First-principles data

We ran PBE on an isolated sheet of MoWTe4 and found that its computed smallest direct gap is 1.009 eV.
We ran rev-vdW-DF2 on demicheleite-(I) (bismuth sulfoiodide) [Pnma] (-3% uniaxial deformation along [100]) and found that its computed smallest direct gap is 1.668 eV. Experiment gives unstrained BiSI (Pnma) a smallest direct gap of 1.63 eV (room-temperature photoluminescence peak).
We ran HSE06@PBE on defect chalcopyrite HgAl2Se4 [I-4] and found that its computed smallest direct gap is 2.394 eV.
When Al2PAs [R3m] (biaxial ε∥ = +1.2%, (0001) plane) is calculated with LDA, the computed smallest direct gap is 2.026 eV.
When Mg3SeTe2 [P3m1] is calculated with HSE06, the computed smallest direct gap is 2.734 eV.
We ran PBE0@PBE on WSTe [Pm] (biaxial ε∥ = +1%, (001) plane) and found that its computed smallest direct gap is 1.700 eV.
When ZnLu2S4 [Fd-3m] (in the Lu2CdS4 lattice) is calculated with HSE06@PBE, the computed smallest direct gap is 1.820 eV. Measurements on unstrained ZnLu2S4 (olivine type, Pnma) find a band gap of 3.7 eV.
When ZrPb2GeO6 [Amm2] (biaxial ε∥ = -3.6%, (100) plane) is calculated with HSE06, the computed smallest direct gap is 3.255 eV.
We ran optB88-vdW on Sb8Te3Se9 [Pm] (+0.5% uniaxial deformation along [010]) and found that its computed smallest direct gap is 0.585 eV.
We ran HSE06+D3(BJ)-ATM on Mg2CdZnO4 [C2/m] (+2% biaxial strain in the (100) plane, other dimensions held) and found that its computed smallest direct gap is 2.825 eV.
We ran HSE06 on Sr2Ge2As3Cl3 [Cm] and found that its computed smallest direct gap is 0.420 eV.
When alpha-CsSnI3 [Pm-3m] (-1.2% uniaxial strain along [111]) is calculated with HSE06@PBE, the computed smallest direct gap is 0.792 eV.